{"formula": "Ti₄GeSb₇", "sg": "Pm", "xc": "LDA", "density of states within about 0.4 eV of the Fermi energy [states/eV per atom]": 0.417}
{"formula": "ordered ScCu₂Al₀.₅Ga₂.₅", "sg": "Cmmm", "xc": "r2SCAN+SOC", "formation enthalpy [eV atom⁻¹]": -0.33}
{"formula": "RhPtSi", "sg": "F-43m", "xc": "r2SCAN", "a-axis length [Å]": 5.620}
{"formula": "Rb₂AgBiCl₆", "sg": "I4/m", "case": "(1 0 0) facet, 14.6 Å thick", "xc": "HSE06", "average nearest-neighbour interatomic distance [Å]": 2.749, "slab thickness d between the centres of the outermost atoms [Å]": 13.84, "shortest interatomic distance [Å]": 2.445}
{"formula": "Cs2ZnSi", "sg": "Cmcm", "xc": "PBEsol", "formation enthalpy [eV atom⁻¹]": -0.02}
{"formula": "MgZrPdCu", "sg": "F-43m", "case": "(110) surface, 6.8 Å film", "xc": "mBEEF", "remark": "doubtful", "density of states within about 0.2 eV of the Fermi energy [states/eV per atom]": 0.582}
{"formula": "CsCN₅O₂", "sg": "Cc", "xc": "HSE06+BSE", "binding energy of the lowest zero-momentum exciton [eV]": 3.867, "optical gap (lowest bright exciton) [eV]": 3.036}
{"formula": "Mg₂La₂Sb₂N", "sg": "I4/mmm", "xc": "PBEsol", "density of states within about 0.4 eV of the Fermi energy [states/eV per atom]": 0.363}
{"formula": "TaTiRu₂", "sg": "P4/mmm", "xc": "HSE06", "calculated energy band gap [eV]": 0.00}
{"formula": "L12 PtNi₃", "sg": "Pm-3m", "case": "aluminum substitutional on nickel, sublattice concentration 1/24", "xc": "PBEsol", "substitutional energy [eV]": -1.94}
{"formula": "NbW₃S₄Se₄", "sg": "P-6m2", "xc": "LDA", "density of states within about 0.4 eV of the Fermi energy [states/eV per atom]": 0.239}
{"formula": "AgF₂", "sg": "I4/mcm", "case": "(1 0 0) facet, 8.3 Å thick", "xc": "PET-MAD-S 1.6 (machine-learned potential)", "surface formation energy [J/m^2]": 0.30}
{"formula": "Ta2VO6", "sg": "P42/mnm", "xc": "PBEsol0", "remark": "not the ground state", "calculated largest gap near E_F [eV]": 1.972, "calculated HOMO-LUMO gap [eV]": 1.972, "largest atomic spin magnetic moment [μB]": 2.292}
{"formula": "Ba2Sr4Te5S", "sg": "P-1", "xc": "r2SCAN", "formation enthalpy [eV atom⁻¹]": -2.10}
{"formula": "Sr₃SiCl₂", "sg": "Immm", "case": "(1 0 0) facet, 12.2 Å thick", "xc": "HSE06", "calculated energy band gap [eV]": 0.58}
{"formula": "TiAl2", "sg": "P63/mmc", "case": "(10-10) surface, 8.8 Å film", "xc": "r2SCAN+rVV10", "workfunction [eV]": 4.15}
{"formula": "Li₂FeCoO₄", "sg": "Imm2", "xc": "N12", "largest atomic spin magnetic moment [μB]": 0.930}
{"formula": "Ti5As3", "sg": "P63/mcm", "case": "neutral Ti vacancy (5-fold site), 32-atom cell", "xc": "HISS", "density of states within about 0.4 eV of the Fermi energy [states/eV per atom]": 0.468}
{"formula": "Pd₆NiCu", "sg": "C2/m", "xc": "WC", "density of states within about 0.4 eV of the Fermi energy [states/eV per atom]": 1.439, "spin polarization near E_F [%]": -30.98, "largest atomic spin magnetic moment [μB]": 0.946}
{"formula": "cubic VN", "xc": "optPBE-vdW", "density of states within about 0.4 eV of the Fermi energy [states/eV per atom]": 0.929, "G_VRH [GPa]": 160.2, "VRH Young's modulus [GPa]": 410.1, "elastic constant C11 [GPa]": 614.8, "elastic constant C12 [GPa]": 158.2, "elastic constant C44 [GPa]": 126.0, "experiment": "shear modulus = 159 GPa (isotropic average), Young's modulus = 380 GPa (cubic, 298 K); VN (Fm-3m): C11 = 533 GPa (film, line-focus acoustic microscopy); VN (cubic, Fm-3m): C12 = 121 GPa (epitaxial single-crystal film on MgO(001), 1.2 um thick, SAW velocity directional variation), C44 = 138 GPa (epitaxial single-crystal film on MgO(001), 1.2 um thick, SAW velocity directional variation)"}
{"formula": "TiTaC", "sg": "P3m1", "case": "(11-20) surface, 6.1 Å film", "xc": "r2SCAN", "workfunction [eV]": 3.32}
{"formula": "YZr₂Co₉", "sg": "R3m", "case": "neutral missing zirconium atom (16-fold site), 36-atom simulation cell, with respect to the elemental phases", "xc": "r2SCAN", "remark": "doubtful", "formation energy E_f [eV]": 1.54}
{"formula": "TlF", "case": "(010)-oriented slab, approximately 9 Å thick, with Cs on the outermost Tl sites", "xc": "PBEsol", "electron affinity (EA) [eV]": 0.91}
{"formula": "V₄AgS₈", "sg": "I-4m2", "case": "(0 0 1) facet, 9.6 Å thick", "xc": "r2SCAN", "density of states within about 0.2 eV of the Fermi energy [states/eV per atom]": 0.473, "spin polarization near E_F [%]": 73.62, "largest atomic spin magnetic moment [μB]": 1.532}